Calculated properties

| Compound | Space group | Case | measured | Method | Result |
|---|---|---|---|---|---|
| Ag1 B1 Hg2 Se4 | P1, triclinic | without spin polarization | - | r²SCAN+rVV10 | formation energy -0.17 eV per atom |
| ordered Mg0.6Zn0.4O | I4/mmm, tetragonal | - | - | hybrid DFT (HSE06) | complexity factor of the electrons in HSE06 1; electron mass in HSE06, in the lightest direction 0.33 mₑ; electron mass in HSE06, in the heaviest direction 0.40 mₑ; least vertical distance from the electrons' band to the next, near its edge, in HSE06 2.23 eV; assured complexity factor of the electrons in HSE06 1; assured density-of-states mass of the electrons in HSE06 0.34 mₑ |
| B2 Hg1 O6 Zr1 | R-3, rhombohedral | - | - | hybrid DFT (HSE06) | calculated band gap 4.09 eV |
| Cd1 Cu1 Mg1 S4 Tl1 | I-4, tetragonal | - | - | r²SCAN+rVV10 | bulk modulus 65 GPa |
| Cu1 In1 S6 Zr2 | P-1, triclinic | - | - | r²SCANh | volume 22.1 Å³ per atom |
| Ti2NCl2 | P-3m1 | - | - | DFT (r2SCAN) | density 3.81 g/cm³; energy above competing phases -20 meV/atom; cohesive energy 5.24 eV/atom; states at Fermi level 0.32 per eV per atom |
| magnesium orthotitanate | P2/c, monoclinic | - | - | hybrid DFT (HSE06) | calculated band gap 4.93 eV |
| Gd1 Pb11 Sb1 Te17 | P1, triclinic | - | - | r²SCAN+rVV10 | formation energy -0.41 eV per atom |
| B3 Ca4 N6 Na1 | Im-3m, cubic | - | - | r²SCAN+rVV10 | density 2.67 g/cm³; energy above competing phases -23 meV/atom; cohesive energy 5.44 eV/atom |
| Ba2 Bi1 In1 S4 Se1(010) surface | Cmc2_1, orthorhombic | - | - | r²SCAN+rVV10 | surface energy 0.59 J/m² |
| germanium arsenide | P-3m1, trigonal | - | - | DFT (r2SCAN) | net magnetic moment 0.00 μB per atom |
| BaSrCaH4Cl2 | P4/nmm | (103) surface | - | DFT (r2SCAN) | surface energy 0.40 J/m² |
| Hf1 O6 Pb2(311) surface | Pbcn, orthorhombic | - | - | r²SCAN+rVV10 | semilocal ionisation energy 7.86 eV; semilocal electron affinity 6.68 eV |
| Gd2 O24 Sr21 | P2/m, monoclinic | - | - | DFT (r2SCAN) | volume 17.3 Å³ per atom |
| TlLa16In14IrO48 | P-1 | - | - | r²SCANh | net magnetic moment 0.00 μB per atom |
| Ga2 Zr1(20-23) surface | P6_3/mmc, hexagonal | - | - | DFT (r2SCAN) | surface energy 1.47 J/m² |
| calcite-type indium orthoborate | - | - | - | r²SCAN+rVV10 | formation energy -2.34 eV per atom |
| Cd3 Hg1 Se4 Te2 Zn2 | P-4m2, tetragonal | - | - | r²SCAN+rVV10 | calculated band gap 0.62 eV |
| HfO2 | Pbcn | - | HfO2 (amorphous): band gap 5.7 eV (electron energy loss spectroscopy) | hybrid DFT (HSE06) | calculated band gap 6.42 eV |
| Au5 Cu17 Tl2 | I4/mmm, tetragonal | - | - | DFT (r2SCAN) | formation energy 0.02 eV per atom |
| Ge4 Sr1 Y3 | Pmmn, orthorhombic | - | - | DFT (r2SCAN) | volume 24.1 Å³ per atom |
| ordered K0.5Na0.5BiTiO4 | P2_1, monoclinic | - | - | r²SCAN+rVV10 | density 6.07 g/cm³; energy above competing phases 26 meV/atom; cohesive energy 5.20 eV/atom |
| silver chromium thiophosphate | P2/c, monoclinic | - | optical gap 1.32 eV (300 K, absorption onset from transmission and reflection) | hybrid DFT (HSE06) | calculated band gap 2.25 eV |
| As4 Ba1 Cs1 Ru4 | P4/mmm, tetragonal | - | - | DFT (r2SCAN) | net magnetic moment 0.00 μB per atom |
| Ni2 Sn1 Y6 | Immm, orthorhombic | H in an interstitial position | - | DFT (r2SCAN) | binding energy of one added H atom 0.77 eV; volume that one added H atom takes up -1.4 Å³; change of the cell's net moment with one H atom added -0.45 μB |
| lutetium bismuthide(10-10) surface | P6_3/mmc, hexagonal | - | - | RPBE | adsorption energy of N by RPBE 0.39 eV |
| As1 Cu3 S4 | P-43m, cubic | - | - | DFT (r2SCAN) | energy of the cheapest swap of two unlike atoms 1.33 eV |
| CaSi2S5 | Cmce | - | - | DFT (r2SCAN) | calculated band gap 3.23 eV |
| Cu1 Ge1 Nd1 | I4_1md, tetragonal | - | - | DFT (r2SCAN) | mean energy of a set of vacancies 1.93 eV |
| MnPd3Zn2 | P2/m | - | - | DFT (r2SCAN) | largest atomic moment 4.12 μB; magnetisation 0.00 T; size of the spin polarisation at Fermi level 0.00 %; lead of parallel spins over the best other order -104 meV per magnetic atom |
| hexagonal GaTe | P63/mmc | - | - | r²SCAN+rVV10 | net magnetic moment 0.00 μB per atom |
| Mn1 N2 Ta1 | Cmcm, orthorhombic | neutral N-site vacancy, μ_N at the N-rich limit | - | DFT (r2SCAN) | formation energy 2.15 eV |